Highest zone-center phonon (calculated without LO-TO splitting), by material and method

CaSO4 (Cmcm)
- calculated, DFT-r2SCAN: 1244 cm⁻¹
- calculated, DFT-PBEsol: 1195 cm⁻¹
- measured: 1160 cm⁻¹ (Raman)

chalcopyrite CdGeAs2
- calculated, DFT-r2SCAN: 261.7 cm⁻¹
- calculated, DFT-PBEsol: 258.2 cm⁻¹
- calculated, PET-OMAD-S (machine-learned potential): 255.7 cm⁻¹
- calculated, PET-OMat-S (machine-learned potential): 246.5 cm⁻¹
- calculated, DFT (LDA): 263.6 cm⁻¹
- measured: 273.7 cm⁻¹ (room-temperature micro-Raman)
- measured: 274 cm⁻¹ (at room temperature, by Raman scattering, on a slice of an ingot)

BN (P63/mmc)
- calculated, rVV10: 1330 cm⁻¹
- calculated, GFN1-xTB (tight binding): 1255 cm⁻¹
- calculated, DFT (LDA): 1419 cm⁻¹
- calculated, DFT-r2SCAN: 1369 cm⁻¹
- calculated, r2SCAN+rVV10: 1376 cm⁻¹
- measured: 1366 cm⁻¹ (hexagonal, AA' stacking, Raman spectroscopy)
- measured: 1367 cm⁻¹ (hexagonal, AA' stacking, infrared spectroscopy)
- measured: 1370 cm⁻¹ (hexagonal, Lorentz oscillator parameters from literature infrared data)

schafarzikite-type MnSb2O4
- calculated, r2SCAN+U: 722 cm⁻¹
- measured: 670 cm⁻¹ (Raman)

tiemannite (HgSe)
- calculated, DFT-HSE06: 119 cm⁻¹
- calculated, DFT-PBE: 110 cm⁻¹
- calculated, DFT (LDA): 136.8 cm⁻¹
- calculated, PBE+D3: 125.6 cm⁻¹
- calculated, DFT-PBEsol: 125.4 cm⁻¹
- measured: 133 cm⁻¹ (90 K, Raman scattering)
- measured: 132 cm⁻¹ (far-infrared reflectivity)

yavapaiite (KFe(SO4)2)
- calculated, r2SCAN+U: 1280 cm⁻¹
- measured: 1249 cm⁻¹ (powder, FTIR absorption in a KBr pellet)

Ba2MgTeO6 (Fm-3m)
- calculated, DFT-r2SCAN: 718 cm⁻¹
- calculated, DFT (LDA): 727.9 cm⁻¹
- calculated, DFT-PBE: 682.5 cm⁻¹
- calculated, PET-OMat-S (machine-learned potential): 677.2 cm⁻¹
- calculated, DFT-PBEsol: 714.3 cm⁻¹
- measured: 724 cm⁻¹ (powder, Raman)

pyrochlore La2Hf2O7
- calculated, DFT-PBE: 728 cm⁻¹
- calculated, DFT-HSE06: 761 cm⁻¹
- calculated, PBE0: 762 cm⁻¹
- calculated, DFT-PBEsol: 747 cm⁻¹
- calculated, PBEsol, harmonic, on the crystal relaxed again in that: 747 cm⁻¹
- measured: 755 cm⁻¹ (pyrochlore, powder, highest Raman-active mode, F2g, Raman spectroscopy)

chalcopyrite-type ZnSiP2
- calculated, r2SCANh: 496 cm⁻¹
- calculated, vdW-DF: 460.2 cm⁻¹
- calculated, PET-MAD-S 1.6 (machine-learned potential): 467.2 cm⁻¹
- calculated, DFT-PBEsol: 482.7 cm⁻¹
- calculated, DFT-r2SCAN: 487.4 cm⁻¹
- measured: 494 cm⁻¹ (optical phonon spectroscopy)

tetragonal TbPO4
- calculated, DFT-HSE06: 1071 cm⁻¹
- calculated, PBE0: 1071 cm⁻¹
- calculated, DFT-PBEsol: 1035 cm⁻¹
- calculated, DFT-r2SCAN: 1055 cm⁻¹
- calculated, DFT-PBE: 1008 cm⁻¹
- measured: 1049 cm⁻¹ (zircon, single crystal, 298 K, highest Raman-active mode, B1g internal; 11 of 12 expected Raman modes observed, polarized Raman)
- measured: 1048 cm⁻¹ (295 K, micro-Raman)

beta-Si3N4
- calculated, DFT-PBE: 1028 cm⁻¹
- calculated, CHGNet 0.3.0 (machine-learned potential): 939 cm⁻¹
- calculated, DFT-PBEsol: 1040 cm⁻¹
- calculated, PET-MAD-S 1.6 (machine-learned potential): 1044 cm⁻¹
- calculated, WC: 1040 cm⁻¹
- measured: 1045 cm⁻¹ (beta, ceramic, 300 K, micro-Raman)
- measured: 1047 cm⁻¹ (Raman)

K2PdCl4 (P4/mmm)
- calculated, DFT-r2SCAN: 323 cm⁻¹
- calculated, PET-OMAD-S+D3(BJ) (machine-learned potential): 336.2 cm⁻¹
- calculated, DFT (LDA): 346.2 cm⁻¹
- calculated, r2SCAN+rVV10: 326 cm⁻¹
- calculated, DFT-PBEsol: 335.8 cm⁻¹
- measured: 336 cm⁻¹ (vibrational spectroscopy)
- measured: 332 cm⁻¹ (powder, far-infrared spectrum)

TiMo2AlC2 (P63/mmc)
- calculated, SevenNet-0 (machine-learned potential): 644.4 cm⁻¹
- calculated, DFT-PBEsol: 727.4 cm⁻¹
- calculated, DFT-HSE06: 758.8 cm⁻¹
- calculated, MACE-MPA-0 (machine-learned potential): 604.5 cm⁻¹
- calculated, DFT-r2SCAN: 725 cm⁻¹
- measured: 704.2 cm⁻¹ (powder, Raman)

Sr2NiWO6 (I4/m)
- calculated, r2SCAN+U: 853 cm⁻¹
- measured: 850 cm⁻¹ (powder, Raman)

Tm2O3 (Ia-3)
- calculated, DFT-r2SCAN: 615 cm⁻¹
- measured: 604 cm⁻¹ (powder, Raman)

defect chalcopyrite CdGa2S4 (I-4)
- calculated, r2SCAN+rVV10: 370 cm⁻¹
- calculated, DFT-PBE: 340.7 cm⁻¹
- calculated, DFT-r2SCAN: 362.5 cm⁻¹
- calculated, MACE-MPA-0 (machine-learned potential): 331.3 cm⁻¹
- calculated, DFT-PBEsol: 359.4 cm⁻¹
- measured: 363 cm⁻¹ (single crystal, room-temperature Raman)